C54 Ge₂Ti was studied in r²SCAN, where its E_form equals -0.40 eV atom⁻¹.

Within r²SCAN, of the electrons alone, at long wavelengths, Na₂NbO₆Ta [P2₁/c, monoclinic] is found to have an optical refractive index of 2.268 and a Δn of 0.020.

Within HSE, AgKO [I4/mmm, tetragonal] is found to have a calculated minimum direct band gap of 2.97 eV.

Ge₂InLiSe₄ [C2/m, monoclinic] was studied in r²SCAN, where its high-frequency dielectric constant ε∞ equals 14.63.

Within r²SCAN, AgCa [Cmcm, orthorhombic] is found to have an ωp,min over all directions of 4.39 eV, an ωp (maximum over directions) of 5.99 eV, a root-mean-square Fermi speed ⟨v_F²⟩^(1/2) of 6.33 10⁵ m/s, a ρλ product of 13.8 10⁻¹⁶ Ω m², a minimum ρλ over the transport axes of 10.3 10⁻¹⁶ Ω m² and a ρλ along the worst axis of 17.6 10⁻¹⁶ Ω m².

B2 RuV [Pm3̄m, cubic] was studied in r²SCAN+rVV10, where its net magnetization equals 0.40 Bohr magnetons per atom.

Br₃O₇Tl₁₇ [P6₃/mmc, hexagonal] was studied in HSE, where its calculated band-gap energy equals 1.24 eV.

Within HSE, NiHfS2 [P3m1] is found to have a calculated minimum direct band gap of 1.21 eV.

Cs₂O₃Zr [Cmcm, orthorhombic] was studied in r²SCAN+rVV10, where its ε(0) equals 12.3.

Within r²SCAN, BBe₂F₂NaO₃ [R3̄c, rhombohedral] is found to have a high-frequency dielectric constant ε∞ of 2.27.

Within r²SCAN, AuNb₃Pd [I4mm, tetragonal] is found to have a r2SCAN resistivity of a square wire of width 8 nm at 300 K of 31.0 micro-ohm cm.

Within r²SCAN, AsO₄P [Cm, monoclinic] is found to have a volume per atom of 13.1 Å³ per atom. Experimentally, AsO4P (Pnma) has a volume of 12.71 Å³/atom (diffraction).

Within HSE, NSF3 [P63mc] is found to have a calculated band-gap energy of 6.44 eV.

Within r²SCAN+rVV10, Cs₂F₆KV [Fm3̄m, cubic] (remark: the magnetic order is undecided) is found to have a largest local moment of 1.52 μ_B, a μ0M of 0.13 T and an energy gain of the FM state over the most stable alternative spin configuration of 0.0 meV per magnetic atom.

Ba₂O₃Pb [P321, trigonal] was studied in r²SCAN+rVV10, where its volume per atom equals 20.4 Å³ per atom.

Cs₂H₅Rh [P4/mmm, tetragonal] was studied in HSE, where its calculated minimum direct band gap equals 1.96 eV.